Calculated properties

Experiment gives Mg2Ge (CaF2 type, Fm-3m) at ambient pressure an electron mass of 0.18 m_e (lowest conduction subband at X). r²SCAN+rVV10 predicts that antifluorite Mg2Ge (Fm-3m) (at 1 GPa) has a CBM effective mass of 0.24 m0.

In the lab, unstrained FeB (Pnma) shows a saturation moment per atom of 0.56 μB (extrapolated to 0 K). DFT-PBEsol predicts that iron boride (FeB) (No. 62) (-1.2% uniaxial strain along [010]) has a net magnetization of 0.56 μ_B/atom.

DFT-PBEsol gives InGaPAs (Pmm2) a lattice parameter a of 4.050 Å, a b-axis lattice constant of 4.077 Å, a lattice parameter c of 5.799 Å, a crystal density of 5.036 g/cm³ and an average nearest-neighbor distance ⟨d$_{NN}$⟩ of 2.449 Å.

In experiments on CdSe (P63mc), the volume is 28.05 Å³/atom (diffraction). DFT (r2SCAN) predicts that wurtzite CdSe has a V/N of 28.9 Å3/atom.

PBE+D3(BJ) predicts that As$_5$In$_6$Sb (No. 156) (-1% uniaxial strain along [0001]) has a V/N of 29.7 Å3/atom.

PBE+D3(BJ) gives TiS2 (P-3m1) (+2.25% uniaxial strain along [11-20]) a mean Fermi velocity ⟨v$_F$⟩ of 3.180 10⁵ m/s, a ΔE vs. the undeformed cell of 3.472 meV per atom and a uniaxial stress σ (positive in tension) of 2.951 GPa.

DFT (LDA) predicts that C$_2$MoSi (No. 156) (at 8 GPa) has a DOS within ~0.4 eV of E$_F$ of 0.385 states/eV per atom.

PET-OMat-S (machine-learned potential) predicts that indium aluminum nitride (InAlN$_2$) (No. 123) has a Hill-averaged shear modulus G$_H$ of 121.3 GPa, a Young's modulus (Voigt–Reuss–Hill average) of 299.1 GPa, an elastic tensor component C$_{11}$ of 377.7 GPa, an elastic tensor component C$_{12}$ of 45.16 GPa, an elastic tensor component C$_{13}$ of 135.9 GPa and an elastic tensor component C$_{33}$ of 292.7 GPa.

Experiment gives unstrained CdS (hexagonal, P63mc) a band gap of 2.42 eV. hybrid DFT (HSE06) predicts that cadmium sulfide (CdS) (No. 186) (on the lattice of CdSe) has a calculated min. direct gap of 1.944 eV.

DFT-PBEsol gives spinel N$_4$Sn$_3$ (at 12 GPa) (remark: doubtful) a directional harmonic mean hole mass ⟨1/m$_h$*⟩⁻¹ of 0.797 m0.

MACE-MPA-0 (machine-learned potential) predicts that Cs2PdI6 (Fm-3m) (+2% uniaxial strain along [110], other dimensions held) has a lowest ω$_{opt}$(Γ) (< 0 if imaginary) of 20.49 cm^-1.

PET-OMat-S (machine-learned potential) predicts that potassium silver manganese sulfide (KAgMnS$_2$) (No. 119) (remark: not the ground state) has an elastic tensor component C$_{44}$ of 2.27 GPa, a Voigt-Reuss-Hill Poisson ratio ν$_{VRH}$ of 0.374, a longitudinal wave velocity of the polycrystalline aggregate of 3.186 km/s, a polycrystalline transverse sound velocity of 1.430 km/s and a Debye temperature derived from elastic moduli of 167.7 K.

DFT-PBEsol predicts that BiNa$_6$Sb (No. 187) (+2% uniaxial strain along [0001]) has a calculated E$_g$ of 0.00 eV.

DFT-PBE gives HfZrO4 (P21/m) (+2.4% biaxial strain in the (010) plane, other dimensions held) a calculated E$_g$ of 4.21 eV.

DFT (LDA) predicts that In$_2$MgO$_6$Si (No. 187) (remark: doubtful: it includes the strain energy of another functional's geometry) has a formation energy of -2.28 eV/atom.

DFT-PBE gives an atomically thin sheet of bismuth scandium sulfide (BiScS$_3$) an E$_{vac}$ − E$_{VBM}$ of 6.54 eV.

rSCAN gives hafnium tantalum carbide (HfTa$_2$C$_3$) (No. 65) (remark: doubtful: it includes the strain energy of another functional's geometry) a formation energy of -0.91 eV/atom.

WC gives cesium lanthanum chloride (CsLaCl$_4$) (No. 166) (at 1.5 GPa) a lowest ω$_{opt}$(Γ) (< 0 if imaginary) of 45.49 cm^-1.

WC gives AlAsGa$_2$Sb$_2$ (No. 156) (+0.5% biaxial strain in the (0001) plane) a V/N of 27.1 Å3/atom.

DFT-PBEsol predicts that LiSc (P4/nmm) (P4/nmm order with 17% unlike pairs) has a V/N of 22.0 Å3/atom.

PBE+D3(BJ) gives hafnium zirconium selenide (Hf$_2$ZrSe$_6$) (No. 162) (at 1.5 GPa) a lowest ω$_{opt}$(Γ) (< 0 if imaginary) of 61.98 cm^-1.

DFT (r2SCAN) predicts that tantalum tungsten molybdenum carbide (TaW$_2$Mo$_2$C$_5$) (No. 156) has a DOS within ~0.2 eV of E$_F$ of 0.267 states/eV per atom.

DFT (r2SCAN) gives an atomically thin sheet of tungsten rhenium oxide (WReO$_6$) (+4.8% biaxial strain in its plane) (remark: doubtful) a DOS within ~0.2 eV of E$_F$ of 0.186 states/eV per atom.

When unstrained AsFeS (P21/c) is measured, the band gap is 0.78 eV. RPBE predicts that AsFeS (No. 14) (-4.5% biaxial strain in the (100) plane) (remark: doubtful) has a calculated min. direct gap of 0.902 eV.